{"compound": "(100) orthorhombic Ge5Si surface", "space_group": "#44", "system": "H-passivated thin film, t = 6.0 Å", "method": "HSE06", "computed smallest direct gap [eV]": 2.220}
{"compound": "monoclinic WMoTe4", "space_group": "#8", "system": "two-dimensional structure, 2-layer slab", "method": "LDA", "computed smallest direct gap [eV]": 1.031}
{"compound": "4H-PbI2", "space_group": "#186", "system": "two-dimensional structure, layer number N = 1", "method": "HSE06@PBE", "computed smallest direct gap [eV]": 3.598, "expt.": "PbI2 (P63mc): optical gap = 2.58 eV (nanostructure, 3 layers, 3 nm, 4 K, exciton photoluminescence peak wavelength)"}
{"compound": "(11-20) trigonal MgCd2O3 surface", "space_group": "#156", "system": "5.2-Å-thick slab", "method": "HSE06", "computed smallest direct gap [eV]": 2.560}
{"compound": "(11-20) hexagonal CdTe surface", "system": "9.4-Å-thick slab", "method": "PBE+D3(BJ)", "computed smallest direct gap [eV]": 1.637, "expt.": "CdTe (P63mc): band gap = 1.47 eV (film, UV-Vis absorption)"}
{"compound": "ZrS2", "space_group": "P21/c", "system": "(010) surface, 12.7 Å film", "method": "PBE", "computed smallest direct gap [eV]": 1.046}
{"compound": "NaLi2H3", "space_group": "P-3m1", "system": "(10-10) surface, 7.9 Å film", "method": "HSE06@PBE", "computed smallest direct gap [eV]": 3.622}
{"compound": "(010) orthorhombic SnSiO4 surface", "space_group": "#65", "system": "12.9-Å-thick slab", "method": "HSE06@PBE", "computed smallest direct gap [eV]": 3.379}
{"compound": "rock-salt RbCl", "space_group": "Fm-3m", "system": "(001) surface, 9.8 Å film", "method": "HSE06", "computed smallest direct gap [eV]": 5.959, "expt.": "bulk RbCl (NaCl type, Fm-3m): band gap = 8.2 eV"}
{"compound": "rhombohedral SnBiSbSe4", "space_group": "#160", "method": "rev-vdW-DF2", "remark": "doubtful: the gap is so narrow that the bands may be crossed or inverted", "computed smallest direct gap [eV]": 0.108}
{"compound": "(11-20) hexagonal Y2O2S surface", "system": "7.6-Å-thick slab", "method": "HSE06@PBE", "computed smallest direct gap [eV]": 3.811}
{"compound": "β-TaNO", "space_group": "P21/c", "system": "(001) surface, 7.6 Å film", "method": "HSEsol", "computed smallest direct gap [eV]": 2.884, "expt.": "bulk TaNO (P21/c): smallest direct gap = 2.67 eV (powder, optical)"}
{"compound": "(11-20) CuPt-ordered GaAlAs2 surface", "system": "10.2-Å-thick slab", "method": "HSE06@PBE", "computed smallest direct gap [eV]": 1.657}
{"compound": "monoclinic WMoS2Se2", "space_group": "#8", "method": "PBE+D3(BJ)", "computed smallest direct gap [eV]": 1.416, "expt.": "WMoS2Se2 (alloy, P63/mmc): optical gap = 1.74 eV (nanostructure, UV-Vis absorbance)"}
{"compound": "CdTeMoO6", "space_group": "P-421m", "system": "sheet, 2 layers", "method": "PBE+D3(BJ)", "computed smallest direct gap [eV]": 3.192, "expt.": "bulk CdTeMoO6 (tetragonal, P-421m): band gap = 3.59 eV"}
{"compound": "monoclinic Hf2ZrS2Se4", "space_group": "#8", "system": "two-dimensional structure, 2-layer slab", "method": "HSE06@PBE", "computed smallest direct gap [eV]": 1.547}
{"compound": "(11-20) trigonal HgZnSeTe surface", "space_group": "#156", "system": "6.5-Å-thick slab", "method": "PBEsol", "computed smallest direct gap [eV]": 1.363}
{"compound": "Ga2AlN3", "space_group": "P3m1", "system": "(11-20) surface, 7.9 Å film", "method": "HSE06@PBE", "computed smallest direct gap [eV]": 3.080, "expt.": "Ga2AlN3 (alloy, P63mc): band gap = 4.09 eV (film, photoluminescence peak)"}
{"compound": "alpha-GeTe", "space_group": "R3m", "method": "PBE", "computed smallest direct gap [eV]": 0.743}
{"compound": "InGa2P2As", "space_group": "Imm2", "system": "(100) surface, 6.1 Å film", "method": "HSE06@PBE", "computed smallest direct gap [eV]": 1.597}
{"compound": "(111) cubic SrF2 surface", "space_group": "#225", "system": "13.3-Å-thick slab", "method": "HSE06@PBE", "computed smallest direct gap [eV]": 8.533}
{"compound": "hexagonal WSi2", "space_group": "P6422", "method": "HSE06", "computed smallest direct gap [eV]": 1.175}
{"compound": "monoclinic TeCrO6", "space_group": "#6", "system": "two-dimensional structure, 2-layer slab", "method": "HSE06", "remark": "doubtful", "computed smallest direct gap [eV]": 1.899}
{"compound": "(110) ZB GaAs surface", "system": "10.0-Å-thick slab", "method": "HSE06@PBE", "computed smallest direct gap [eV]": 1.696, "expt.": "bulk GaAs (zincblende, F-43m): band gap = 1.42 eV (300 K, spectroscopic ellipsometry)"}
{"compound": "chalcopyrite CuGaSe2", "space_group": "#122", "method": "HSEsol", "computed smallest direct gap [eV]": 1.018, "expt.": "band gap = 1.7 eV (chalcopyrite, 298 K)"}
{"compound": "(11-20) rhombohedral RbO3Cl surface", "space_group": "#160", "system": "6.1-Å-thick slab", "method": "HSE06@PBE", "computed smallest direct gap [eV]": 6.777}
{"compound": "La3SiI5", "space_group": "P-1", "system": "(010) surface, 8.7 Å film", "method": "r²SCAN", "computed smallest direct gap [eV]": 0.678}
{"compound": "Si5C3", "space_group": "Cm", "system": "(010) surface, 6.4 Å film", "method": "vdW-DF-C09", "remark": "doubtful: the gap is so narrow that the bands may be crossed or inverted", "computed smallest direct gap [eV]": 0.098}
{"compound": "(100) beta-NaFeO2-type MgSiN2 surface", "system": "13.3-Å-thick slab", "method": "HSE06@PBE", "computed smallest direct gap [eV]": 3.564, "expt.": "MgSiN2 (Pna21): smallest direct gap = 6.35 eV (film, optical transmittance)"}
{"compound": "(100) orthorhombic In2GaAs3 surface", "space_group": "#44", "system": "8.4-Å-thick slab", "method": "LDA", "computed smallest direct gap [eV]": 0.936}
{"compound": "(11-20) hexagonal HCdOCl surface", "space_group": "#186", "system": "3.7-Å-thick slab", "method": "LDA", "computed smallest direct gap [eV]": 3.352}
{"compound": "(110) alpha-HAlO2 surface", "system": "4.1-Å-thick slab", "method": "HSE06", "computed smallest direct gap [eV]": 5.637}